Calculated properties

- Hf3NiIr2ZnGa2 (space group Amm2): DFT-r2SCAN cell volume per atom 16.2 Å3/atom
- RhAu2Zn (space group P4/mmm): DFT-r2SCAN cell volume per atom 15.5 Å3/atom
- NpCoGe (space group P-1): DFT-r2SCAN cell volume per atom 18.9 Å3/atom
- LaMgMnSi2 (space group I-4m2): DFT-r2SCAN cell volume per atom 20.0 Å3/atom
- Cs2IrTe3O12 (space group C2/m): DFT-r2SCAN cell volume per atom 14.7 Å3/atom
- Pd4Si (space group Cmmm): DFT-r2SCAN cell volume per atom 15.2 Å3/atom
- Nb2Pd8Pt (space group C2/m): DFT-r2SCAN cell volume per atom 15.3 Å3/atom
- PrOs2Si2 (space group I4/mmm): DFT-r2SCAN cell volume per atom 17.6 Å3/atom [experimental value: volume 17.20 Å³/atom (diffraction)]
- Mg17AgZn11 (space group Cm): DFT-r2SCAN cell volume per atom 18.2 Å3/atom
- CaCoIrSi2 (space group I-4m2): DFT-r2SCAN cell volume per atom 15.8 Å3/atom
- Rb2Cd3SnP4 (space group Cm): r2SCAN+rVV10 cell volume per atom 26.8 Å3/atom
- CaYSbO (space group P4/nmm): DFT-r2SCAN cell volume per atom 22.5 Å3/atom